Simulation summary

- Hg5CdS6 (P1, no. 1), Ag_Cd center, on 1 of 4 sublattice sites: r²SCAN+D4 cell spin magnetic moment 1 μ_B, largest atomic spin magnetic moment 0.208 μ_B
- InAu2Sr (R-3m, no. 166), Ge_In center, on 1 of 8 sublattice sites: r2SCAN lattice parameter a 4.734 angstrom, lattice parameter c 15.56 angstrom, average nearest-neighbor distance at the 6-coordinate dopant site 2.761 angstrom, per-atom volume change ΔV/V_0 -0.822 %
- TlNaO2 (101) surface (I41/amd, no. 141), film thickness 8.5 Å: r2SCAN γ_surf 0.60 J/m^2
- MgCdZnSe3 (P3m1), (11-20) surface, 8.3 Å film: HSE06 γ_surf 0.35 J/m^2
- TaAlCaO5 (C2/c, no. 15): r2SCAN lattice parameter a 6.728 angstrom, lattice parameter b 8.955 angstrom, lattice parameter c 7.376 angstrom [experiment: a = 6.676, b = 8.955, c = 7.349 Å (powder X-ray diffraction, on the paper's own axes)]
- Zr3Hf4N7 (C2/m, no. 12), neutral O_i center, 42-atom supercell, elemental reference states: SevenNet-0 (machine-learned potential) ΔE_f -1.16 eV
- Ti4Hf3C3N4 (I4mm): PBEsol E_form -1.47 eV/atom
- Sn2La4O (I4/mmm, no. 139): PBEsol stiffness matrix element C33 79.96 GPa, stiffness matrix element C44 16.21 GPa, Hill-averaged Poisson ratio 0.329, polycrystalline longitudinal sound velocity 3.822 km/s, transverse sound velocity v_t of the polycrystalline aggregate 1.930 km/s, Debye temperature from elastic wave velocities 210.7 K
- NbCa2N3 (Cmc21, no. 36): PBEsol bulk modulus 94 GPa
- spinel Ni2GeO4, Be_Ni center, on 1 of 8 sublattice sites: r2SCAN calculated maximum gap around the Fermi energy 2.185 eV, calculated HOMO-LUMO gap 2.185 eV
- Sr3SiO5 (P4/ncc, no. 130), In_Sr center (6-fold site), on 1 of 12 sublattice sites: r2SCAN cell spin magnetic moment 1 μ_B, largest atomic spin magnetic moment 0.179 μ_B
- CoFe3B2 (Fmm2, no. 42): MACE-MPA-0 (machine-learned potential) E_form -0.30 eV/atom
- MgSc3Ni8 (Cm), Pd substituting for Ni (site 1 of 4), 1 in 24: HSE06 substitution energy -0.64 eV
- GaAuSc (P-6m2, no. 187), neutral Va_Sc center (site 1 of 2), 36-atom supercell, elemental reference states: HSE06 (remark: doubtful: it includes the strain energy of another functional's geometry) ΔE_f 2.90 eV
- VNICl3 (P-1, no. 2), two-dimensional (2D) nanosheet, 1L: HLE17 EA 7.02 eV
- face-centered cubic Rh (001) surface, film thickness 9.4 Å: PBEsol density of states within about 0.2 eV of the Fermi energy 1.523 states/eV per atom
- CaB2S4 (Cc, no. 9), neutral B_S center (site 2 of 4), simulation box of 42 atoms: r²SCAN+D4 cell spin magnetic moment 1 μ_B
- NbLa2O5 (I4/m, no. 87), Fe_Nb center, on 1 of 4 sublattice sites: HSE06 (remark: doubtful: two programs disagree under PBEsol) substitution energy 2.95 eV
- AlInSe3, two-dimensional (2D) nanosheet: SCAN (remark: doubtful) ionisation energy 6.52 eV
- Co16WNb7 (P-43m, no. 215): r2SCAN density of states within about 0.4 eV of the Fermi energy 1.448 states/eV per atom
- InPd2Sb (P21/c, no. 14): PBEsol shortest interatomic distance 2.643 angstrom
- GaZnAu2La (I-4m2, no. 119): PET-OMat-S (machine-learned potential) (remark: doubtful: it relaxed to a cell whose proportions differ from the given one's by over 8%; without LO-TO splitting) maximum zone-center phonon frequency (no LO-TO splitting) 156 cm⁻¹
- AlIrMo (100) surface (Imma, no. 74), film thickness 13.7 Å: GAM calculated energy band gap 0.00 eV
- RuYO4 (001) surface (P21/c, no. 14), film thickness 3.6 Å: HSE06 calculated energy band gap 0.00 eV